Calculated properties

## Y9Al5S21 (space group R3)
DFT-r2SCAN results
energy above the convex hull: 7 meV per atom
atomisation energy per atom: 5.34 eV/atom
crystallographic density D<sub>x</sub>: 3.63 g/cm3

## Nd<sub>3</sub>Co<sub>11</sub>B<sub>4</sub> (space group No. 191)
DFT-r2SCAN results
average volume per atom: 12.2 Å³ per atom
expt.: volume = 12.37 Å³/atom (diffraction)